compound & space group & system & theory & calculated E$_{g}$ [eV] & measured \\
\hline
Ba$_{2}$GeSe$_{4}$ & #40 & -2.4% (001) biaxial strain & DFT (r2SCAN) & 2.13 & - \\
BiSb$_{3}$Se$_{6}$ & #6 & - & B1WC & 0.55 & - \\
MgTi$_{2}$C (magnesium titanium carbide) & #160 & - & hybrid DFT (HSE06) & 0.00 & - \\
NbIrSi2 & Pmc21 & - & optPBE-vdW & 0.00 & - \\
GaAl3N4 & P-43m & +1.5% biaxial strain in the (001) plane, other dimensions held & hybrid DFT (HSE06) & 4.53 & GaAl3N4 (alloy, P63mc): band gap = 5.2 eV (film, doped, 295 K, photoluminescence) \\
VOCl & #59 & - & rev-vdW-DF2 & 0.00 & optical gap = 2.1 eV (roughly, at an unstated temperature, by optical absorption, on thin flakes) \\
Mg-Ru-Ga compound Mg$_{2}$RuGa & #194 & - & PBEsol+DMFT & 0.00 & - \\
InGaY$_{4}$P$_{6}$ (indium gallium yttrium phosphide) & #8 & - & GW (G₀W₀@r2SCAN) & 0.54 & - \\